rhombohedral Pb2BiTaO6 (R-3), -2% strain applied along the [11-20] axis | HSE06@PBE | theoretical band gap: 2.91 eV
orthorhombic TiWO4 (Cmmm), keeping the NbWO4 lattice | AM05 | theoretical band gap: 0.00 eV
FeSi-type ruthenium monosilicide (P2_13) | DFT-PBE | theoretical band gap: 0.22 eV; vs experimental value: band gap = 0.31 eV (activated resistivity)
monoclinic zirconium tetrachloride (ZrCl4) (P2/c), (010) plane strained biaxially by -1.2% | DFT (LDA) | theoretical band gap: 3.45 eV
cubic lithium aluminum hydride (LiAlH4) (P-43m), (110) plane strained biaxially by +1.5%, remaining dimensions unchanged | GW (G0W0 from PBE) | theoretical band gap: 6.27 eV
hexagonal NaNbS2 (P6_3/mmc) | HSE06@PBE | theoretical band gap: 1.01 eV
trigonal ordered Ga0.5Al0.5N (P3m1) | DFT-PBEsol | theoretical band gap: 2.74 eV
graphite (C) (P63/mmc) | DFT-HSE06 | theoretical band gap: 0.00 eV; vs experimental value: band gap = 0.0 eV (graphite, 0 K)
Ga4I7 (R-3m), on the lattice of Ga4Br7 | DFT-PBEsol | theoretical band gap: 0.60 eV
tetragonal ordered RbBr0.5I0.5 (P4/mmm) | HSE06@PBE | theoretical band gap: 4.13 eV
trigonal Ga3Al3N4Sb2 (P3m1), at 4 gigapascals | rev-vdW-DF2 | theoretical band gap: 0.00 eV
cubic LiAg (Pm-3m), keeping the ScAg lattice | WC | theoretical band gap: 0.00 eV